1. Ca$_5$Fe$_3$O$_{12}$ (#2): r2SCAN+U (remark: the magnetic order is undecided) magnetic moment 0.61 μB per atom
2. Be$_2$F$_2$O (#187): HSE06 hybrid DFT calculated lowest direct bandgap 9.85 eV
3. F$_4$Ni$_5$O$_8$V$_2$ (#12): r2SCAN+rVV10 magnetic moment 0.00 μB per atom
4. F$_2$O$_3$Th$_2$ (#65): r2SCAN meta-GGA magnetic moment 0.00 μB per atom
5. Co3PtO6 (R3): r2SCAN+U magnetic moment 0.50 μB per atom
6. Mg$_2$MnO$_6$W (#146): PET-OMat, harmonic (on a structure that the potential relaxed and DFT didn't) minimum optical mode frequency at Γ from a machine-learning force field (MLFF, imaginary modes negative) 111 1/cm, highest Γ-point phonon frequency without LO-TO splitting (machine-learning potential) 774 1/cm, MLIP-predicted frequency of the softest cell-doubling mode (negative for an unstable mode) 88 1/cm, wavenumber of the largest imaginary mode from a machine-learned force field (written as negative, 0 if absent) 0 1/cm, upper limit of the phonon spectrum predicted by an ML potential 794 1/cm, ⟨ω$_{ph}$⟩ (ML potential) 357 1/cm
7. AuCsS$_2$Te (#15): r2SCAN+rVV10 magnetic moment 0.00 μB per atom
8. CuGd$_2$Sc (#139): DFT (PBE) enthalpy of formation 0.11 eV per atom
9. SbSBr (P3m1): r2SCAN+D4 magnetic moment 0.00 μB per atom
10. GaGe$_2$LiN$_4$ (#4): r2SCAN meta-GGA enthalpy of formation -0.50 eV per atom
11. CdO$_6$Ra$_2$W (#225): r2SCANh enthalpy of formation -2.57 eV per atom
12. Nb$_5$Te$_4$ (#87): r2SCAN meta-GGA enthalpy of formation -0.44 eV per atom
13. CCdN$_2$ (#146): r2SCAN+rVV10 mean atomic volume 13.4 Å3/atom [expt.: CCdN2 (R-3m): volume 13.10 Å³/atom (diffraction)]
14. Al$_3$Co$_2$Cu (#164): r2SCAN meta-GGA maximum on-site magnetic moment 1.05 μB, magnetization 0.00 T, abs((N_↑ − N_↓)/(N_↑ + N_↓)) at E$_F$ 0.0 %, energy of the lowest non-ferromagnetic order relative to the ferromagnetic state -2 meV per magnetic atom
15. F$_3$LiSn (#148): HSE06+D3 magnetic moment 0.00 μB per atom
16. As$_3$Ge$_2$Sn (#12): optB86b-vdW calculated band gap E$_g$ 0.00 eV
17. CdS$_2$Zn (#122): r2SCAN meta-GGA mean atomic volume 22.3 Å3/atom
18. tetragonal Cu$_2$S: r2SCAN+rVV10 bulk modulus B$_0$ 108 GPa
19. Cl$_3$MnNa (#82): r2SCAN+U maximum on-site magnetic moment 4.47 μB, magnetization 0.00 T, energy of the lowest non-ferromagnetic order relative to the ferromagnetic state -20 meV per magnetic atom
20. Ca$_2$MgP$_2$ (#62): r2SCAN meta-GGA magnetic moment 0.00 μB per atom
21. B$_2$MnMo (#109), without spin polarization: r2SCAN meta-GGA bulk modulus B$_0$ 317 GPa
22. Y2CuGeBi (P63/mmc): r2SCAN meta-GGA bulk modulus B$_0$ 78 GPa
23. FeO$_4$Rb$_3$ (#42): r2SCAN+U magnetic moment 0.00 μB per atom
24. INaO$_6$Sr$_2$ (#14): r2SCAN meta-GGA mean atomic volume 13.5 Å3/atom